Simulation summary

At the PBE level, HfTaNbC$_{3}$ in I4mm shows an E$_{f}$ of -0.8 eV atom⁻¹.
According to r2SCAN, the (10-10) surface of PtAu in R-3m (6.5 Å film) has an electron work function of 5.6 eV.
At the LDA level, Ge$_{2}$SbGaTe$_{2}$Se$_{3}$ in P3m1 (remark: doubtful: the gap is so narrow that the bands may be crossed or inverted) shows a calculated bandgap energy of 0.0 eV.
At the r2SCAN+D4 level, a nanosheet of Sb$_{2}$SeTe$_{2}$ in R3m (1L) (remark: doubtful) shows an E$_{vac}$ − E$_{VBM}$ of 5.6 eV.
At the LDA level, Zr$_{3}$N$_{2}$ (0001) in R$\bar{3}$c (7.9 Å thick layer) (remark: doubtful) shows a density of electronic states g(E) within roughly 0.2 eV on either side of the Fermi level of 0.601 states/eV per atom.
According to HSE06@PBE, a nanosheet of orthorhombic germanium(II) sulfide (2 monolayers) has a calculated bandgap energy of 2.0 eV. Experimentally, GeS (Pnma) has a band gap of 1.6 eV (nanostructure, 60 layers, absorption edge).
According to PBE, a (0001) surface slab of silicon(IV) oxide (SiO$_{2}$) (~7 Å thick, outermost O replaced by S) has an E$_{vac}$ − E$_{VBM}$ of 7.1 eV.
At the r2SCAN level, Ti$_{2}$CuAl (1 1 0) in Pmmm (9.2 Å thick layer) shows a mean NN distance of 2.653 Å, a film thickness (nucleus to nucleus) of 7.210 Å and a shortest interatomic distance d$_{min}$ of 2.624 Å.
At the PBEsol level, a Vac$_\text{Ba}^{0}$ center in barium manganese arsenide (BaMn$_{2}$As$_{2}$) in I4/mmm (supercell size: 25 atoms, reference: pure elements) shows a formation energy of 3.2 eV.
At the revPBE level, MoPb$_{2}$ in P6$_{4}$22 (remark: doubtful: it includes the strain energy of another functional's geometry) shows an E$_{f}$ of 0.8 eV atom⁻¹.
According to PBEsol, a Vac$_\text{Mn}^{0}$ center (site 2 of 2) in manganese(II) chromite (MnCr$_{2}$O$_{4}$) in F$\bar{4}$3m (supercell size: 28 atoms, reference: pure elements) has a formation energy of 1.8 eV.
At the LDA level, a neutral In interstitial in In4TeSe2S in R3m (32-atom cell) shows a calculated energy gap between occupied and unoccupied states of 0.000 eV.
At the r2SCAN level, a Sb$_\text{Ge}$ center in WGeSi in C2/m (on 1 of 12 sublattice sites) shows a density of electronic states g(E) within roughly 0.4 eV on either side of the Fermi level of 0.169 states/eV per atom.
According to AM05, the (001) surface of CaBi2 in Cmcm (11.3 Å film) has an electron work function of 3.5 eV.
According to LDA, a nanosheet of boron monophosphide (BP) in P6$_{3}$/mmc (2 monolayers) has a calculated direct band gap of 0.457 eV. As measured, BP (F-43m) has a smallest direct gap of 4.25 eV (film, photo- and electroreflectance).
According to PBE, a Vac$_\text{B}^{0}$ center (next to 2 C) in B$_{13}$C$_{2}$ in R$\bar{3}$m (30-atom simulation cell, C-rich chemical potentials) has a formation energy of 0.7 eV.
According to rev-vdW-DF2, a sheet of Sn3SSe5 in P31m (2 layers) has a calculated bandgap energy of 0.7 eV. In the lab, bulk Sn3SSe5 (alloy, P-3m1) shows an optical gap of 1.41 eV (300 K, piezoreflectance).
At the PBEsol level, TiNbO$_{4}$ (0 1 0) in Cmmm (13.6 Å thick layer) (remark: doubtful: it includes the strain energy of another functional's geometry) shows a surface energy per unit area of 0.6 J/m².
At the HSE06 level, a sheet of In2SeS in P3m1 (4 layers) shows a calculated direct band gap of 1.608 eV.
At the LDA level, HfGeSi$_{4}$N$_{8}$ in I$\bar{4}$ shows a calculated bandgap energy of 2.4 eV.
At the r2SCAN level, ordered Mg$_{0.5}$Zn$_{0.5}$O (11$\bar{2}$0) in R3m (6.5 Å thick layer) shows a surface energy per unit area of 1.3 J/m².
According to r2SCAN, Co$_{2}$Cu in P$\bar{3}$m1 (remark: doubtful: it includes the strain energy of another functional's geometry) has an E$_{f}$ of 0.1 eV atom⁻¹.
At the PBEsol level, the (0 0 1) surface plane of aluminum orthotantalate (AlTaO$_{4}$) in C2/m (6.1 Å thick layer) shows a conduction band minimum below the vacuum level of 2.5 eV.
At the PET-OMat-S (machine-learned potential) level, ordered Mo$_{0.75}$W$_{0.25}$O$_{3}$ in P1 shows a mean atomic volume of 14 Å³ per atom.
According to PBE, the (10$\bar{1}$0) surface plane of platinum ditelluride (PtTe$_{2}$) in P$\bar{3}$m1 (10.5 Å thick layer) has a mean NN distance of 2.675 Å, a film thickness (nucleus to nucleus) of 9.114 Å and a shortest interatomic distance d$_{min}$ of 2.674 Å.
At the r2SCAN level, B$_{3}$N$_{2}$P (11$\bar{2}$0) in P3m1 (5.5 Å thick layer) (remark: doubtful: it includes the strain energy of another functional's geometry) shows a surface energy per unit area of -0.3 J/m².
According to LDA, a (001) surface slab of AuCu$_{5}$ (~13 Å thick ({111} of the parent cubic lattice), outermost Cu replaced by Ni) has a calculated bandgap energy of 0.0 eV.
At the PBEsol level, a Bi$_\text{Sb}$ center (5-fold site) in SrCu$_{2}$Sb$_{2}$ in P4/nmm (12.5% Bi doping) shows a lattice parameter a of 4.534 Å, a lattice constant c of 10.73 Å, an average distance from the dopant site to its 5 nearest neighbors of 2.754 Å and a relative change in mean atomic volume of 1.283 %.
According to PBE, a Vac$_\text{Cd}^{0}$ center in a sheet of Cd$_{2}$HgCl$_{6}$ (calculated in a cell of 27 atoms) has a net spin magnetization integrated over the cell of 2 μB and a largest atomic spin magnetic moment of 0.245 μB.
According to TPSS, HfVO$_{4}$ in F222 (remark: doubtful: the cells may be in different spin or electronic states, so their differences needn't come from the stated change) has a density of electronic states g(E) within roughly 0.4 eV on either side of the Fermi level of 0.379 states/eV per atom, a spin polarization near the Fermi level of 95.13 % and a largest atomic spin magnetic moment of 1.004 μB.
According to PBE, Al$_{2}$CoRu in P4/mmm has a density of 7.005 g/cm3, a mean NN distance of 2.545 Å, an average distance from Ru to its 8 nearest neighbors of 2.545 Å and an average distance from Co to its 8 nearest neighbors of 2.545 Å.
At the PBEsol level, In$_{3}$AsSb$_{2}$ (0 1 0) in Imm2 (20.3 Å thick layer) shows a surface energy per unit area of 0.4 J/m².